First-principles data

orthorhombic stannous sulfide (Pnma), +2% isotropic strain within the (100) plane by DFT-PBEsol (remark: doubtful: it relaxed to a cell whose proportions differ from the given one's by over 8%) → average volume per atom 24 Å3/atom [measured: unstrained SnS (Pnma): volume = 24.19 Å³/atom (diffraction)]
tetragonal Ga2AlNAs2 (I-4m2), at 10 GPa by DFT-PBEsol → average volume per atom 17 Å3/atom
triclinic K4NiSb2S8 (P-1) by r²SCAN+rVV10 → average volume per atom 27 Å3/atom
rhombohedral TaNbCuAl3 (R3m), +1% [1-100] uniaxial strain by DFT-HSE06 → average volume per atom 15 Å3/atom
tetragonal AgIn5 (P4/mmm) by DFT-HSE06 → average volume per atom 25 Å3/atom
LiNbO3-type ZnSnO3 (R3c), +2% biaxial strain in the (11-20) plane by PET-OMAD-S+D3(BJ) (machine-learned potential) → average volume per atom 11 Å3/atom
SO2 (P21), at 3 GPa by HSE06+D3 → average volume per atom 15 Å3/atom [measured: SO2 (Aea2) at ambient pressure: volume = 18.45 Å³/atom (143 K, diffraction)]
trigonal Hg2Zn4SeTe5 (P3m1) by DFT-PBEsol → average volume per atom 29 Å3/atom